We ran PBEsol on cubic Mg2Si (remark: without LO-TO splitting) and found that its highest zone-center phonon frequency is 281 cm⁻¹. Experimentally, it has a highest zone-centre phonon of 266.9 cm⁻¹ (300 K, infrared-active TO mode).
We ran PBEsol on Li2ZnGe (No. 216) (remark: without LO-TO splitting) and found that its highest zone-center phonon frequency is 376 cm⁻¹.
We ran PBE on SrAl2 (No. 227) (in the LaAl2 lattice) (remark: without LO-TO splitting) and found that its highest zone-center phonon frequency is 316 cm⁻¹.
We ran PET-OMat-S (machine-learned potential) on InAl2PAs2 (No. 119) (remark: without LO-TO splitting) and found that its highest zone-center phonon frequency is 391 cm⁻¹.
When NaI (Fm-3m) is calculated with PET-OMAD-S (machine-learned potential) (remark: without LO-TO splitting), the highest zone-center phonon frequency is 113 cm⁻¹. Experiment gives NaI (Fm-3m) a highest zone-centre phonon of 115 cm⁻¹ (film, far-infrared transmission).
When B1 NaF is calculated with PBEsol (remark: without LO-TO splitting), the highest zone-center phonon frequency is 248 cm⁻¹. As measured, it has a highest zone-centre phonon of 250.5 cm⁻¹.
When Ag3Sb (Pmm2) is calculated with PET-MAD-S 1.6 (machine-learned potential) (remark: without LO-TO splitting), the highest zone-center phonon frequency is 140 cm⁻¹.
We ran PBEsol on TlScSe2 (No. 140) (remark: without LO-TO splitting) and found that its highest zone-center phonon frequency is 318 cm⁻¹.